DFT results

hcp Mg, at the r2SCAN geometry; RPA; bulk modulus: 39 GPa [measured: bulk modulus = 35.4 GPa (300 K)]
Nb$_{2}$SnC MAX phase (space group P6$_{3}$/mmc, No. 194); AM05; bulk modulus: 178 GPa [measured: bulk modulus = 180 GPa (MAX phase)]
α-Zr; DFT (PBEsol); bulk modulus: 100 GPa [measured: bulk modulus = 94.9 GPa (298 K)]
half-Heusler GdPdBi; revPBE; bulk modulus: 69 GPa
LaPdBi (space group F-43m); vdW-DF-cx; bulk modulus: 80 GPa
tephroite (Mn$_{2}$SiO$_{4}$); BEEF-vdW; bulk modulus: 109 GPa [measured: bulk modulus = 129.8 GPa (single crystal, 295 K, Brillouin spectroscopy)]
gillespite (BaFeSi$_{4}$O$_{10}$); r2SCAN+D4; bulk modulus: 92 GPa [measured: bulk modulus = 62 GPa (gillespite I (tetragonal), single crystal, isothermal, static compression)]
bismuthinite (Bi2S3) (space group Pnma); revPBE+D3, under hydrostatic pressure; bulk modulus: 47 GPa [measured: bulk modulus = 38.9 GPa (powder, pressure-volume equation of state)]
GaSb; optB88-vdW; bulk modulus: 45 GPa [measured: bulk modulus = 57.4 GPa (single crystal, 302 K, from single-crystal elastic constants)]
cerium copper silicide CeCu2Si2 (space group I4/mmm, No. 139); RPBE; bulk modulus: 104 GPa [measured: bulk modulus = 112 GPa (powder, synchrotron X-ray equation of state in a diamond-anvil cell)]
Hf$_{2}$SnC MAX phase; PBE+D3; bulk modulus: 148 GPa [measured: bulk modulus = 169 GPa (MAX phase)]
CrOCl (space group Pmmn); r2SCANh; bulk modulus: 37 GPa [measured: bulk modulus = 29 GPa (orthorhombic FeOCl-type layered ambient phase, single crystal, single-crystal x-ray diffraction in diamond anvil cell)]
γ-Sn$_{3}$N$_{4}$; r2SCAN+D3; bulk modulus: 193 GPa [measured: bulk modulus = 149 GPa (γ, spinel, equation of state)]
cubic Hf$_{3}$N$_{4}$ (space group I$\bar{4}$3d, No. 220); r2SCAN, Reuss's bound at 300 K; bulk modulus: 196 GPa [measured: bulk modulus = 227 GPa (cubic (c-Hf3N4))]
cubic ZrW$_{2}$O$_{8}$ (space group P2$_{1}$3, No. 198); r2SCAN+D3 (remark: D3 may have made this false); bulk modulus: 100 GPa [measured: bulk modulus = 72.5 GPa (cubic)]
A15 V3Ge (space group Pm-3n), on the r2SCAN structure; RPA; bulk modulus: 181 GPa [measured: bulk modulus = 169.2 GPa (298 K, adiabatic)]